DFT results

Task: estimate the GGA-PBE result for Bi4Sb [No. 139].
Answer: lattice constant a 3.939 Å, lattice parameter c 19.84 Å, ρ 10.34 g/cm3 and mean nearest-neighbour (NN) spacing 3.356 Å
Experiment gives Bi4Sb (R-3m) a density of 9.227 g/cm³ (285.25 K, specific gravity of Bi-Sb alloy).

Q: What does GGA-PBE give for PbTiO2S [No. 99]?
A: The lattice constant a is 3.836 Å, the lattice parameter c is 5.830 Å, the ρ is 6.178 g/cm3, the mean nearest-neighbour (NN) spacing is 2.157 Å, the shortest Pb nearest-neighbour distance is 2.574 Å and the d_max from Pb to its first coordination shell is 2.574 Å.

Q: What does GGA-PBEsol give for MnCoNi2 [No. 47] (biaxially strained by +1.5% in the (010) plane)?
A: The lattice constant a is 2.498 Å, the unit-cell edge length b is 3.450 Å, the lattice parameter c is 5.013 Å, the ρ is 8.889 g/cm3, the mean nearest-neighbour (NN) spacing is 2.458 Å and the shortest Ni nearest-neighbour distance is 2.445 Å.

Q: What does r2SCAN meta-GGA give for La2SnN2S2 [No. 187]?
A: The lattice constant a is 3.707 Å, the lattice parameter c is 12.08 Å, the ρ is 5.646 g/cm3, the mean nearest-neighbour (NN) spacing is 2.509 Å, the shortest Sn nearest-neighbour distance is 2.140 Å and the d_max from Sn to its first coordination shell is 2.140 Å.

Q: What does r2SCAN meta-GGA give for yttrium scandate [No. 167] (at 6 gigapascals)?
A: The lattice constant a is 5.602 Å, the lattice parameter c is 13.36 Å, the ρ is 4.992 g/cm3, the mean nearest-neighbour (NN) spacing is 2.083 Å, the shortest O nearest-neighbour distance is 2.062 Å and the d_max from O to its first coordination shell is 2.171 Å.
In experiments on YScO3 (perovskite, Pnma) at ambient pressure, the density is 4.931 g/cm³ (from unit-cell volume).

Task: estimate the PBE+U result for RbMgMnF6 [No. 74].
Answer: lattice constant a 7.209 Å, unit-cell edge length b 7.723 Å and lattice parameter c 10.18 Å

Q: What does GGA-PBEsol give for In2GaAl3N6 [No. 8] (biaxially strained by -1.5% in the (001) plane)?
A: The lattice constant a is 11.85 Å, the unit-cell edge length b is 3.196 Å, the lattice parameter c is 7.801 Å, the ρ is 5.393 g/cm3, the mean nearest-neighbour (NN) spacing is 1.932 Å and the shortest N nearest-neighbour distance is 1.863 Å.

Q: What does GGA-PBEsol give for MnCoNi [No. 156] (biaxially strained by +3% in the (0001) plane)?
A: The lattice constant a is 2.503 Å, the lattice parameter c is 5.893 Å, the ρ is 8.959 g/cm3, the mean nearest-neighbour (NN) spacing is 2.402 Å, the shortest Co nearest-neighbour distance is 2.376 Å and the d_max from Co to its first coordination shell is 2.503 Å.

Task: estimate the GGA-PBE result for TiVMoN3 [P3m1] (at 3 GPa).
Answer: lattice constant a 2.941 Å, lattice parameter c 7.524 Å, ρ 6.978 g/cm3, mean nearest-neighbour (NN) spacing 2.086 Å, shortest V nearest-neighbour distance 2.032 Å and d_max from V to its first coordination shell 2.107 Å

Task: estimate the rev-vdW-DF2 result for 3R-molybdenum diselenide (biaxially strained by +0.5% in the (0001) plane).
Answer: lattice constant a 3.323 Å, lattice parameter c 19.39 Å, ρ 6.819 g/cm3, mean nearest-neighbour (NN) spacing 2.543 Å, shortest Se nearest-neighbour distance 2.543 Å and d_max from Se to its first coordination shell 2.544 Å
As measured, unstrained MoSe2 (3R, R3m) has a = 3.292, c = 19.392 Å. As measured, unstrained MoSe2 (P63/mmc) has a density of 6.9 g/cm³.

Q: What does GGA-PBEsol give for Ba2SrTi3O9 [Amm2] (+1.6% biaxial strain in the (001) plane)?
A: The lattice constant a is 3.998 Å, the unit-cell edge length b is 5.696 Å, the lattice parameter c is 16.70 Å, the ρ is 5.676 g/cm3, the mean nearest-neighbour (NN) spacing is 2.072 Å and the shortest Ti nearest-neighbour distance is 1.871 Å.

Task: estimate the GGA-PBE result for LuGa2AlO6 [No. 8].
Answer: lattice constant a 12.72 Å, unit-cell edge length b 3.158 Å, lattice parameter c 5.960 Å, ρ 6.222 g/cm3, mean nearest-neighbour (NN) spacing 1.871 Å and ∠(a, c) of the conventional cell 102.8 degrees

Task: estimate the GGA-PBEsol result for YSb2BN4 [No. 8] (at 6 gigapascals).
Answer: lattice constant a 13.81 Å, unit-cell edge length b 3.118 Å, lattice parameter c 4.744 Å, ρ 6.496 g/cm3, mean nearest-neighbour (NN) spacing 1.845 Å and mean first-shell distance at the Sb site 2.357 Å

Task: estimate the PBE+D3(BJ) result for Ga4Te2SeS [P3m1] (+1.2% biaxial strain in the (0001) plane).
Answer: lattice constant a 3.949 Å, lattice parameter c 15.88 Å, ρ 4.994 g/cm3, mean nearest-neighbour (NN) spacing 2.504 Å, shortest S nearest-neighbour distance 2.451 Å and d_max from S to its first coordination shell 2.451 Å

Q: What does rev-vdW-DF2 give for WTaSe2Te2 [P-6m2] (+0.8% uniaxial strain along [1-100])?
A: The lattice constant a is 3.512 Å, the lattice parameter c is 13.47 Å, the ρ is 9.019 g/cm3, the mean nearest-neighbour (NN) spacing is 2.675 Å, the shortest Se nearest-neighbour distance is 2.614 Å and the d_max from Se to its first coordination shell is 2.621 Å.

Q: What does GGA-PBEsol give for HfZrGe2Se8 [No. 21] (at 2 gigapascals)?
A: The lattice constant a is 7.324 Å, the unit-cell edge length b is 10.54 Å, the lattice parameter c is 7.384 Å, the ρ is 6.099 g/cm3, the mean nearest-neighbour (NN) spacing is 2.595 Å and the shortest Zr nearest-neighbour distance is 2.612 Å.

Q: What does GGA-PBEsol give for W5Ge4Si6 [No. 8]?
A: The lattice constant a is 12.58 Å, the unit-cell edge length b is 3.246 Å, the lattice parameter c is 10.27 Å, the ρ is 10.92 g/cm3, the mean nearest-neighbour (NN) spacing is 2.608 Å and the ∠(a, c) of the conventional cell is 90.05 degrees.

Task: estimate the GGA-PBEsol result for alpha-copper indium diselenide (biaxially strained by +1% in the (001) plane).
Answer: lattice constant a 5.825 Å, lattice parameter c 11.45 Å, ρ 5.749 g/cm3, mean nearest-neighbour (NN) spacing 2.457 Å, shortest In nearest-neighbour distance 2.624 Å and d_max from In to its first coordination shell 2.624 Å
Measurements on unstrained CuInSe2 (chalcopyrite, I-42d) find a = 5.789, c = 11.612 Å (298 K) and a density of 5.77 g/cm³.

Q: What does GGA-PBE give for HfNb4N5 [I4/mmm] (at 3 GPa)?
A: The lattice constant a is 3.113 Å, the lattice parameter c is 22.52 Å, the ρ is 9.436 g/cm3, the mean nearest-neighbour (NN) spacing is 2.197 Å, the shortest Nb nearest-neighbour distance is 2.200 Å and the d_max from Nb to its first coordination shell is 2.404 Å.

Task: estimate the GGA-PBE result for CBTSe [No. 40] (biaxially strained by -1.6% in the (100) plane).
Answer: lattice constant a 11.36 Å, unit-cell edge length b 11.24 Å, lattice parameter c 6.739 Å, ρ 5.396 g/cm3, mean nearest-neighbour (NN) spacing 2.577 Å and shortest Se nearest-neighbour distance 2.436 Å
In experiments on BaCu2SnSe4 (Ama2), a = 11.101 Å (single crystal, 296 K, single-crystal X-ray diffraction, on the paper's own axes). In experiments on unstrained BaCu2SnSe4 (orthorhombic, Ama2), the density is 5.501 g/cm³ (calculated from X-ray cell).

Task: estimate the r2SCAN meta-GGA result for cubic perovskite BaNbO3 [Pm-3m].
Answer: lattice constant a 4.099 Å, ρ 6.707 g/cm3 and mean nearest-neighbour (NN) spacing 2.219 Å
In the lab, BaNbO3 (Pm-3m) shows a = 4.085 Å (perovskite, first of two samples, powder diffraction).

Task: estimate the GGA-PBE result for Sn2GeSi3N8 [No. 6] (-2.4% [001] uniaxial strain).
Answer: lattice constant a 8.140 Å, unit-cell edge length b 3.120 Å, lattice parameter c 7.979 Å, ρ 4.688 g/cm3, mean nearest-neighbour (NN) spacing 1.801 Å and shortest Sn nearest-neighbour distance 1.997 Å

Q: What does GGA-PBE give for pyrochlore lead pyrotantalate [No. 227] (at 12 gigapascals)?
A: The lattice constant a is 10.57 Å, the ρ is 9.989 g/cm3, the mean nearest-neighbour (NN) spacing is 2.067 Å, the shortest O nearest-neighbour distance is 1.984 Å, the d_max from O to its first coordination shell is 2.289 Å and the volume change is -6.493 %.

Q: What does GGA-PBE give for PbSi7C8 [No. 156] (-3% [0001] uniaxial strain)?
A: The lattice constant a is 3.182 Å, the lattice parameter c is 20.31 Å, the ρ is 4.660 g/cm3, the mean nearest-neighbour (NN) spacing is 1.875 Å, the shortest Si nearest-neighbour distance is 1.805 Å and the d_max from Si to its first coordination shell is 1.930 Å.

Q: What does GGA-PBE give for Na2Pb2Cl3I3 [No. 115] (at 2 gigapascals)?
A: The lattice constant a is 5.542 Å, the ρ is 4.065 g/cm3, the mean nearest-neighbour (NN) spacing is 3.062 Å, the shortest I nearest-neighbour distance is 3.024 Å, the d_max from I to its first coordination shell is 3.919 Å and the volume change is -9.385 %.

Task: estimate the GGA-PBEsol result for CaCo2ZrO6 [No. 155] (at 1.5 gigapascals).
Answer: lattice constant a 5.263 Å, lattice parameter c 11.94 Å, ρ 6.005 g/cm3, mean nearest-neighbour (NN) spacing 1.931 Å, shortest Co nearest-neighbour distance 1.874 Å and d_max from Co to its first coordination shell 1.902 Å

Task: estimate the r2SCAN meta-GGA result for alpha-cobalt sulfate (magnetic ordering: ferromagnetic).
Answer: lattice constant a 5.184 Å, unit-cell edge length b 7.859 Å, lattice parameter c 6.499 Å, ρ 3.888 g/cm3 and mean nearest-neighbour (NN) spacing 1.561 Å
In the lab, CoSO4 (Cmcm) shows a = 5.198 Å (298 K, powder X-ray diffraction, on the paper's own axes). In the lab, CoSO4 (α, Cmcm) shows a density of 3.86 g/cm³ (298 K, crystallographic).

Q: What does GGA-PBE give for CuPt-type InAlP2 (+0.75% [11-20] uniaxial strain)?
A: The lattice constant a is 4.049 Å, the lattice parameter c is 19.86 Å, the ρ is 3.583 g/cm3, the mean nearest-neighbour (NN) spacing is 2.428 Å, the shortest In nearest-neighbour distance is 2.528 Å and the d_max from In to its first coordination shell is 2.582 Å.

Task: estimate the PBE+D3(BJ) result for BiTaTe4 [Pmn21] (+1.6% biaxial strain in the (001) plane).
Answer: lattice constant a 3.916 Å, unit-cell edge length b 7.585 Å, lattice parameter c 12.50 Å, ρ 8.052 g/cm3, mean nearest-neighbour (NN) spacing 2.824 Å and shortest Te nearest-neighbour distance 2.689 Å

Q: What does DFT-LDA give for Cs2ZnS2 [Ibam] (+4.5% biaxial strain in the (001) plane)?
A: The lattice constant a is 7.308 Å, the unit-cell edge length b is 14.12 Å, the lattice parameter c is 6.115 Å, the ρ is 4.160 g/cm3, the mean nearest-neighbour (NN) spacing is 2.750 Å and the shortest Cs nearest-neighbour distance is 3.351 Å.

Q: What does GGA-PBE give for ZrNbN2 [P4/mmm]?
A: The lattice constant a is 3.184 Å, the lattice parameter c is 4.515 Å, the ρ is 7.696 g/cm3, the mean nearest-neighbour (NN) spacing is 2.251 Å, the shortest Nb nearest-neighbour distance is 2.251 Å and the d_max from Nb to its first coordination shell is 2.258 Å.

Task: estimate the r2SCAN meta-GGA result for Pb3GeSn2 [No. 156] (at 4 gigapascals).
Answer: lattice constant a 4.517 Å, lattice parameter c 11.31 Å, ρ 7.744 g/cm3, mean nearest-neighbour (NN) spacing 2.737 Å, shortest Sn nearest-neighbour distance 2.606 Å and d_max from Sn to its first coordination shell 2.831 Å